Computed values

ScIn6GaO12 (R3) | MACE-MPA-0 (machine-learned potential) | shear modulus (Hill average) 63.72 GPa | Young's modulus (Hill average) 168.2 GPa | highest zone-centre vibration of the computed cell 600.2 cm⁻¹ | energy of mixing from In3GaO6 and ScIn3O6 in the R32 structure 4.675 meV/atom | Poisson's ratio (Hill average) 0.320 | longitudinal speed of sound in a polycrystal 6.071 km/s
NiFePdCo (P31m) | EAM (force field) | shear modulus (Hill average) 45.61 GPa | Young's modulus (Hill average) 124.4 GPa | highest zone-centre vibration of the computed cell 272.4 cm⁻¹ | energy of mixing from NiFe2Co and NiPd2Co in the P-6m2 structure -16.14 meV/atom
LaSi2TaO8 (I-4m2) | MACE-MPA-0 (machine-learned potential) | shear modulus (Hill average) 68.92 GPa | Young's modulus (Hill average) 183.2 GPa | elastic constant C11 314.2 GPa | elastic constant C12 57.00 GPa | elastic constant C13 123.6 GPa | elastic constant C33 414.5 GPa
CsRbBr2 (P4/mmm) | r2SCAN | shear modulus (Hill average) 9.35 GPa | Young's modulus (Hill average) 23.53 GPa | elastic constant C11 33.61 GPa | elastic constant C12 7.13 GPa | elastic constant C13 7.55 GPa | elastic constant C33 34.21 GPa
rhombohedral Ge2TeSe (R3m, #160) | PBEsol | shear modulus (Hill average) 32.40 GPa | Young's modulus (Hill average) 79.04 GPa | elastic constant C11 111.2 GPa | elastic constant C12 23.45 GPa | elastic constant C13 28.52 GPa
Hf2SiGeO8 (Immm) | SevenNet-l3i5 (machine-learned potential) | shear modulus (Hill average) 115.6 GPa | Young's modulus (Hill average) 296.1 GPa | highest zone-centre vibration of the computed cell 780.3 cm⁻¹ | energy of mixing from HfSiO4 and HfGeO4 in the Cmmm structure -0.890 meV/atom | Poisson's ratio (Hill average) 0.281 | longitudinal speed of sound in a polycrystal 7.096 km/s
YScTa2Ga4As4 (C222) | PET-MAD-S 1.6 (machine-learned potential) | shear modulus (Hill average) 74.54 GPa | Young's modulus (Hill average) 182.6 GPa | highest zone-centre vibration of the computed cell 307.3 cm⁻¹ | energy of mixing from ScTaGa2As2 and YTaGa2As2 in the F222 structure 1.637 meV/atom
diamond cubic Si | PBEsol | shear modulus (Hill average) 61.22 GPa | Young's modulus (Hill average) 150.8 GPa | elastic constant C11 156.2 GPa | elastic constant C12 62.38 GPa | elastic constant C44 73.18 GPa | Poisson's ratio (Hill average) 0.232 [experiment: shear modulus 66.2 GPa, Young's modulus 165 GPa (bulk), C11 166 GPa (cubic, single crystal, 298 K), C12 63.94 GPa (single crystal, 300 K), C44 79.62 GPa (cubic, single crystal, 298 K), Poisson's ratio 0.22 (diamond, single crystal)]
monoclinic ZrHfCl8 (P2, #3) | MACE-MPA-0+D3(BJ) (machine-learned potential) | shear modulus (Hill average) 7.33 GPa | Young's modulus (Hill average) 18.64 GPa | Poisson's ratio (Hill average) 0.271
orthorhombic PtZrGe2 (Pmn21, #31) | PET-MAD-S 1.6 (machine-learned potential) | shear modulus (Hill average) 33.22 GPa | Young's modulus (Hill average) 90.60 GPa | Poisson's ratio (Hill average) 0.364 | longitudinal speed of sound in a polycrystal 3.947 km/s | transverse speed of sound in a polycrystal 1.826 km/s | elastic Debye temperature 233.8 K
In6P2SbAs3 (Pm) | SevenNet-l3i5 (machine-learned potential) | shear modulus (Hill average) 22.99 GPa | Young's modulus (Hill average) 59.33 GPa | highest zone-centre vibration of the computed cell 305.0 cm⁻¹ | energy of mixing from In3PAs2 and In3PSb2 in the Pmm2 structure 3.690 meV/atom | Poisson's ratio (Hill average) 0.290 | Vickers hardness (empirical estimate) 3.472 GPa
cubic Ga3InSb4 (P-43m, #215) | PBEsol (remark: doubtful) | shear modulus (Hill average) 16.70 GPa | Young's modulus (Hill average) 45.10 GPa | highest zone-centre vibration of the computed cell 202.4 cm⁻¹ | Poisson's ratio (Hill average) 0.350 | Vickers hardness (empirical estimate) 2.522 GPa | longitudinal speed of sound in a polycrystal 3.590 km/s
hexagonal GaZnHf (P-62m, #189) | PET-OMat-S (machine-learned potential) | shear modulus (Hill average) 52.36 GPa | Young's modulus (Hill average) 134.9 GPa | elastic constant C11 171.8 GPa | elastic constant C12 60.58 GPa | elastic constant C13 87.05 GPa | elastic constant C33 140.9 GPa
CsSrF3 (Pm-3m) | PBEsol | shear modulus (Hill average) 21.47 GPa | Young's modulus (Hill average) 55.47 GPa | elastic constant C11 98.86 GPa | elastic constant C12 17.23 GPa | elastic constant C44 13.54 GPa | Poisson's ratio (Hill average) 0.292
LuSc2N3 (P-3m1) | MACE-MPA-0 (machine-learned potential) | shear modulus (Hill average) 160.2 GPa | Young's modulus (Hill average) 377.8 GPa | elastic constant C11 407.9 GPa | elastic constant C12 88.43 GPa | elastic constant C13 85.48 GPa | elastic constant C33 429.4 GPa
monoclinic In10Ta3Hf9 (C2/m, #12) | SevenNet-0 (machine-learned potential) | shear modulus (Hill average) 31.58 GPa | Young's modulus (Hill average) 86.61 GPa | highest zone-centre vibration of the computed cell 185.2 cm⁻¹ | energy of mixing from Ta6In5 and Hf6In5 in the P63/mmc structure -12.72 meV/atom